First-principles data

compound & space group & case & measured & theory & remark & result \\
\hline
VB2F8 & C2/m & neutral point defect v_F (site 1 of 3), 33-atom cell & - & HSE06+D3(BJ) & - & calculated widest gap in the density of states around E_F 3.488 eV; calculated highest occupied to lowest unoccupied eigenvalue gap 3.488 eV; cell spin magnetic moment 10 μ_B; highest spin moment of any atom 2.586 μ_B \\
Fr5RbH2Cl4 & Cm & middle pair & - & LAK & - & calculated widest gap in the density of states around E_F 2.870 eV; calculated highest occupied to lowest unoccupied eigenvalue gap 2.870 eV \\
GaAl5P3As3 & Pm & - & - & PBE0-1/3 & - & calculated widest gap in the density of states around E_F 3.227 eV; calculated highest occupied to lowest unoccupied eigenvalue gap 3.227 eV \\
Ge3Si2C3 & Fmm2 & - & - & HSE06 & - & calculated widest gap in the density of states around E_F 0.869 eV; calculated highest occupied to lowest unoccupied eigenvalue gap 0.869 eV \\
Pb3Sn2S3Te2 & Cm & neutral point defect V_Sn (next to 4 S and 2 Te), 30-atom cell & - & HLE16 & - & calculated widest gap in the density of states around E_F 0.969 eV; calculated highest occupied to lowest unoccupied eigenvalue gap 0.418 eV \\
Mg2Zn5CdSe8 & I-4m2 & far pair & - & r2SCAN0 & - & calculated widest gap in the density of states around E_F 3.458 eV; calculated highest occupied to lowest unoccupied eigenvalue gap 3.458 eV \\
K2Li3I5 & C2/m & point defect Na_Li (4-fold site), 1 in 9 & - & PBEsol+D3(BJ) & - & calculated widest gap in the density of states around E_F 3.842 eV; calculated highest occupied to lowest unoccupied eigenvalue gap 3.842 eV \\
Hg2Zn3S4Se & I-4m2 & neutral point defect Zn_i, 30-atom cell & - & HSE06 & - & calculated widest gap in the density of states around E_F 1.000 eV; calculated highest occupied to lowest unoccupied eigenvalue gap 1.000 eV \\
SrAgP & P63/mmc & point defect As_P, 1 in 8 & - & HSE06 & - & calculated widest gap in the density of states around E_F 0.833 eV; calculated highest occupied to lowest unoccupied eigenvalue gap 0.833 eV \\
Ca2H3Br & P-3m1 & neutral point defect V_Br, 54-atom cell & - & PBEsol+D3(BJ) & - & calculated widest gap in the density of states around E_F 0.576 eV; calculated highest occupied to lowest unoccupied eigenvalue gap 0.576 eV \\
GaAl5As5Sb & P3m1 & point defect Se_Sb, 1 in 4 & - & PBEsol & - & calculated widest gap in the density of states around E_F 0.589 eV; calculated highest occupied to lowest unoccupied eigenvalue gap 0.000 eV \\
Cs3KS2 & P-4m2 & point defect Ba_Cs (site 2 of 3), 1 in 12 & - & HSE06 & - & calculated widest gap in the density of states around E_F 2.261 eV; cell spin magnetic moment 1 μ_B; highest spin moment of any atom 0.005 μ_B \\
InGaAl2N4 & P-42c & neutral point defect V_Al (site 1 of 2), 32-atom cell & - & DSH & doubtful & calculated widest gap in the density of states around E_F 1.116 eV \\
Cu3NbS3Se & R3m & neutral point defect V_Nb, 32-atom cell & - & DD-r2SCANH & - & calculated widest gap in the density of states around E_F 1.232 eV; calculated highest occupied to lowest unoccupied eigenvalue gap 0.000 eV; cell spin magnetic moment 1 μ_B; highest spin moment of any atom 0.213 μ_B \\
CuBS2 & I-42d & Zr substituting for Cu, 1 in 10 & CuBS2 (I-42d): optical gap = 3.61 eV (at an unstated temperature, by diffuse reflectance, on a powder) & HSE06 & doubtful: the moment doesn't fit the electron count, so bands are partly filled on this k-mesh & calculated widest gap in the density of states around E_F 1.387 eV; calculated highest occupied to lowest unoccupied eigenvalue gap 0.000 eV; cell spin magnetic moment 2.25 μ_B; highest spin moment of any atom 1.130 μ_B \\
Na2CoSnO4 & P2/m & Bi substituting for Sn, 1 in 4 & - & HSE06 & - & calculated widest gap in the density of states around E_F 1.842 eV; calculated highest occupied to lowest unoccupied eigenvalue gap 1.090 eV; cell spin magnetic moment 13 μ_B; highest spin moment of any atom 2.717 μ_B \\
BaSr2S3 & Immm & - & - & HSE06 & - & calculated widest gap in the density of states around E_F 3.299 eV; calculated highest occupied to lowest unoccupied eigenvalue gap 3.299 eV \\
Ag2HgGeS2Se2 & C2 & neutral point defect S_Se, 32-atom cell & - & HSE06 & - & calculated widest gap in the density of states around E_F 0.911 eV; calculated highest occupied to lowest unoccupied eigenvalue gap 0.911 eV \\
InAl2BP4 & Amm2 & Zn substituting for B, 1 in 4 & - & HSE06 & - & calculated widest gap in the density of states around E_F 1.440 eV; calculated highest occupied to lowest unoccupied eigenvalue gap 0.000 eV \\
pyrite-type SnO2 & Pa-3 & point defect Pd_Sn, 1 in 8 & undoped SnO2 (rutile, P42/mnm): band gap = 3.8 eV (powder, UV-vis-NIR diffuse reflectance) & SCAN+rVV10 & - & calculated widest gap in the density of states around E_F 1.912 eV; calculated highest occupied to lowest unoccupied eigenvalue gap 1.912 eV \\
K7NbAs4 & Pmn21 & - & band gap = 1.8 eV & r2SCAN+D3(BJ) & - & calculated widest gap in the density of states around E_F 1.561 eV; calculated highest occupied to lowest unoccupied eigenvalue gap 1.561 eV \\
Ag4CdGe2S7 & Cc & - & - & PBEsol & - & calculated widest gap in the density of states around E_F 0.656 eV; calculated highest occupied to lowest unoccupied eigenvalue gap 0.656 eV \\
Mg2Cd4Hg2AsTe7 & P1 & close pair & - & HSE06 & - & calculated widest gap in the density of states around E_F 1.340 eV; calculated highest occupied to lowest unoccupied eigenvalue gap 0.000 eV \\
SbAs3Te6 & P21/m & point defect P_As (site 1 of 3), 1 in 12 & - & evGW0@r2SCAN & - & calculated widest gap in the density of states around E_F 0.659 eV; calculated highest occupied to lowest unoccupied eigenvalue gap 0.659 eV \\
Sn2Ge6Se7Te & Pm & - & - & HSE12s & - & calculated widest gap in the density of states around E_F 1.146 eV; calculated highest occupied to lowest unoccupied eigenvalue gap 1.146 eV \\
Sc3Al3SiN5 & Cm & close pair & - & HSE06 & - & calculated widest gap in the density of states around E_F 0.231 eV; calculated highest occupied to lowest unoccupied eigenvalue gap 0.231 eV \\
Zn2SiO4 phase II & - & - & Zn2SiO4 (willemite, R-3): band gap = 5.4 eV & r2SCAN0 & - & calculated widest gap in the density of states around E_F 5.813 eV; calculated highest occupied to lowest unoccupied eigenvalue gap 5.813 eV \\
LiAlPb2O6 & R3 & - & - & SCAN & - & calculated widest gap in the density of states around E_F 1.202 eV; calculated highest occupied to lowest unoccupied eigenvalue gap 1.202 eV \\
Gd2Ge2O7 & P1 & neutral point defect V_Gd (site 1 of 4), 44-atom cell & - & HSE06 & - & calculated widest gap in the density of states around E_F 2.720 eV; calculated highest occupied to lowest unoccupied eigenvalue gap 0.244 eV; cell spin magnetic moment 48 μ_B; highest spin moment of any atom 6.942 μ_B \\
Sr4CaO5 & I4/m & - & - & HSE06 & - & calculated widest gap in the density of states around E_F 4.884 eV; calculated highest occupied to lowest unoccupied eigenvalue gap 4.884 eV \\
In3GaAl4P8 & P3m1 & point defect Ge_Al (site 2 of 4), 1 in 12 & - & HSE06 & doubtful & calculated widest gap in the density of states around E_F 0.669 eV; cell spin magnetic moment 1 μ_B \\
chalcopyrite CuGaS2 & - & point defect Sc_Cu, 1 in 10 & undoped CuGaS2 (chalcopyrite, I-42d): band gap = 2.53 eV (298 K, direct) & N12 & doubtful: the moment doesn't fit the electron count, so bands are partly filled on this k-mesh & calculated widest gap in the density of states around E_F 1.137 eV; calculated highest occupied to lowest unoccupied eigenvalue gap 0.000 eV \\